Computed values

compound & space group & case & functional & remark & formation energy [eV per atom] & experimental value \\
\hline
I$_{2}$Se$_{2}$Zr & C2/m & 2D sheet, 1 layer & PET-MAD-S 1.6+D3(BJ) (machine-learned potential) & - & -1.1 & - \\
AlGa$_{5}$Sr & P4mm & - & r2SCAN-L & doubtful: it includes the strain energy of another functional's geometry & -0.3 & - \\
AlSn$_{2}$Ti$_{5}$ & I4/mcm & - & r2SCAN & - & -0.4 & - \\
Ca$_{2}$NSbZn & P2$_{1}$/m & - & MS-B86bl & doubtful: it includes the strain energy of another functional's geometry & -0.7 & - \\
Cu$_{5}$Pd$_{4}$ & I4/mmm & - & r2SCAN+rVV10 & - & -0.1 & - \\
C$_{2}$Hf$_{3}$N$_{4}$Ti$_{5}$ & P1 & - & r2SCAN & - & -1.4 & - \\
AgCo$_{2}$F$_{8}$Ni & Cmmm & - & HSE06 & not the ground state; doubtful: it includes the strain energy of another functional's geometry & -2.1 & - \\
SrCu3Ge2 & C2/m & - & PBEsol & - & -0.3 & - \\
InNi$_{3}$ & I4/mmm & - & PBEsol & - & -0.1 & InNi3 (P63/mmc): formation enthalpy = -46.93 kJ/mol (298.15 K, experimental value quoted from Schmid) \\
MnFeAu8Zn6 & I4/mmm & - & PBEsol & - & -0.1 & - \\
Ca4In3 & R-3 & - & r2SCAN & - & -0.5 & - \\
As$_{4}$Cd$_{2}$Ge & Pnma & - & BEEF-vdW & doubtful: it includes the strain energy of another functional's geometry & -0.1 & - \\
Mo$_{2}$Ru$_{5}$ & R$\bar{3}$m & - & r2SCAN+D3(BJ)-ATM+SOC & doubtful: it includes the strain energy of another functional's geometry & 0.2 & - \\
S$_{7}$Se$_{3}$Sn$_{3}$Zr$_{2}$ & Cm & 2D sheet, 1 layer & LDA & doubtful: it includes the strain energy of another functional's geometry & -0.8 & - \\
Cr$_{3}$Rh$_{5}$ & Amm2 & - & SevenNet-l3i5 (machine-learned potential) & - & -0.1 & - \\
Ca3Bi2Sb & P63/mcm & - & vdW-DF-cx & doubtful: it includes the strain energy of another functional's geometry & -0.9 & - \\
NbP$_{8}$V & C2 & - & PET-OMAD-S (machine-learned potential) & - & -0.4 & - \\
Ag$_{2}$BiIn$_{3}$ & Fmm2 & - & r2SCAN+SOC & doubtful: it includes the strain energy of another functional's geometry & 0.0 & - \\
Be$_{2}$Ge$_{2}$PSb$_{3}$ & C2 & - & MACE-MPA-0+D3(BJ) (machine-learned potential) & - & 0.0 & - \\
Au$_{4}$Er & I4/m & - & r2SCAN & - & -0.7 & - \\
B$_{3}$InN$_{4}$ & P3m1 & - & WC & doubtful: it includes the strain energy of another functional's geometry & -0.6 & - \\
PtSe$_{6}$Sn$_{2}$ & C2/m & - & r2SCAN+rVV10 & - & -0.5 & - \\
InPd$_{4}$Pt$_{4}$ & I4/mmm & - & N12 & - & -0.2 & - \\
CoCu$_{2}$Sc$_{3}$ & Cmmm & - & LDA & doubtful: it includes the strain energy of another functional's geometry & -0.3 & - \\
Hf$_{3}$Ni$_{4}$Ti$_{3}$Zn$_{2}$ & I4/mmm & - & r2SCAN & - & -0.3 & - \\
Hg$_{2}$Te$_{7}$Zn$_{5}$ & Cm & - & MS0 & doubtful: it includes the strain energy of another functional's geometry & -0.4 & - \\
Ti2FePt & P4/mmm & - & mBEEF & doubtful: it includes the strain energy of another functional's geometry & -0.7 & - \\
Au$_{8}$Ba$_{3}$Sn$_{3}$ & C2/m & - & rMS-RPBEl & doubtful: it includes the strain energy of another functional's geometry & -0.6 & - \\
InSTe & P2$_{1}$/c & - & PBEsol & - & -0.4 & - \\
As$_{3}$Cl$_{4}$Hg$_{6}$P & P1 & - & r2SCAN+D3(BJ) & - & -0.4 & - \\
AlGaO$_{16}$P$_{4}$Sr$_{2}$ & C2/m & - & r2SCAN & - & -2.6 & - \\
ordered Zr$_{0.2}$Ti$_{0.8}$ & I4/m & - & optB88-vdW & doubtful: it includes the strain energy of another functional's geometry & 0.1 & - \\